At the r2SCAN+rVV10 level, intermetallic Ti3TaMo8 [Immm, #71] shows a D(E) averaged from about 0.4 eV below to about 0.4 eV above E_F of 0.731 states/eV per atom.

At the LDA level, a 2D form of TaPt2SSe5 [Cm, #8] (2L) shows a D(E) averaged from about 0.2 eV below to about 0.2 eV above E_F of 0.445 states/eV per atom.

According to vdW-DF-C09, intermetallic TiV3(101) surface [P4/nmm, #129] (8.7 Å thick layer) has a D(E) averaged from about 0.2 eV below to about 0.2 eV above E_F of 1.394 states/eV per atom.

At the vdW-DF2 level, Tl substituting for Ga in LaPdGaAl [R3m] (1 in 8) (remark: doubtful: it includes the strain energy of another functional's geometry) shows a substitution energy of 1.0 eV.

At the HSE06 level, neutral antisite aluminum on the gallium sublattice (site 3 of 6) in gallium aluminum arsenide Ga3AlAs4 [P3m1, #156] (cell size N_atoms = 48) shows a calculated largest gap near E_F of 1.523 eV and a calculated electronic gap between occupied and empty levels of 1.523 eV. As measured, Ga0.75Al0.25As (alloy, F-43m) has a band gap of 1.81 eV (film, 300 K, direct, reflectivity).

According to v2-sregTM, a film, in (001) orientation, of intermetallic Ir2Rh (thickness of about 11 Å, with substitution of the outermost Rh by Ag) has a work function φ of 5.2 eV.

At the r2SCAN-L level, a neutral Ti-on-As antisite in Ti6AuAs2 [P31m] (27-atom cell) shows a D(E) averaged from about 0.4 eV below to about 0.4 eV above E_F of 0.965 states/eV per atom.

At the r²SCAN level, intermetallic GdCuIn(10-10) surface [P-62m, #189] (19.2 Å thick layer) shows a surface formation energy of 1.3 J/m².

According to r²SCAN, Ge [P43212] has an average volume per atom of 21 Å3/atom. Experimentally, it has a volume of 20.45 Å³/atom (diffraction).

At the evGW0@r2SCAN level, MgZnGeO4 [Imma] shows a calculated E_gap of 4.8 eV.

According to optB88-vdW, a (100)-oriented surface of cobalt palladium phosphide CoPdP [P4/nmm, #129] (8.9 Å thick layer) has a D(E) averaged from about 0.2 eV below to about 0.2 eV above E_F of 0.547 states/eV per atom.

At the r²SCAN level, H substituting for O (site 1 of 3) in SiO2 [Ama2] (1 in 32) shows a substitution energy of 7.1 eV.

According to GGA-PBEsol, the (001) surface of AuAgSn2 [P21/m] (7.0 Å film) has a surface formation energy of 0.5 J/m².

According to rev-vdW-DF2, lanthanum replacing yttrium in yttrium aluminum germanide YAlGe [I4/mmm, #139] (substitution level 1/10) has a D(E) averaged from about 0.4 eV below to about 0.4 eV above E_F of 0.438 states/eV per atom.

At the HSE06 level, Mn3FeCoPd2Ni [C2/m, #12] shows a net spin moment of 2.4 μ_B/atom.

According to LDA, lithium replacing iridium in intermetallic IrAl3 [P63/mmc, #194] (with 12.5% lithium) has a D(E) averaged from about 0.4 eV below to about 0.4 eV above E_F of 0.271 states/eV per atom.

At the LDA level, I substituting for S (site 1 of 3) in Pb5CdS3Se3 [Pmm2] (1 in 6) shows a substitution energy of 0.6 eV.

At the HSEsol level, a (10-10)-oriented surface of scandium nickel gallium germanide Sc3NiGa3Ge2 [P-62m, #189] (11.4 Å thick layer) shows a calculated E_gap of 0.0 eV.

According to HSE06, intermetallic Sc3HfCu2(110) surface [P4mm, #99] (9.0 Å thick layer) has a net spin moment of 0.2 μ_B/atom.

According to r²SCAN, neutral antisite carbon on the nitrogen sublattice in Nb2CN [P-6m2, #187] (cell size N_atoms = 32) has an average outward relaxation of the first-neighbor shell around the defect of -0.013 angstrom and a maximum atomic displacement in the host lattice of 0.018 angstrom.

At the r²SCAN level, niobium replacing titanium (site 3 of 4) in intermetallic Ti4ZnGa11 [P4mm, #99] (with 12.5% niobium) shows a lattice parameter along the a axis of 3.834 angstrom, a unit cell dimension c of 16.70 angstrom, an average distance from the dopant site to its 12 nearest neighbors of 2.774 angstrom and a volume change per atom of 0.283 %.

According to r2SCAN-L, Zr3V3C [Fd-3m] has a D(E) averaged from about 0.4 eV below to about 0.4 eV above E_F of 1.333 states/eV per atom.

According to TASK, palladium replacing titanium in titanium nitride TiN (with 12.5% palladium) has a D(E) averaged from about 0.4 eV below to about 0.4 eV above E_F of 0.477 states/eV per atom.

At the PET-MAD-S 1.6 (machine-learned potential) level, silver replacing molybdenum in molybdenum carbide Mo2C [P-31m, #162] (substitution level 1/18) shows a substitution energy of 3.0 eV.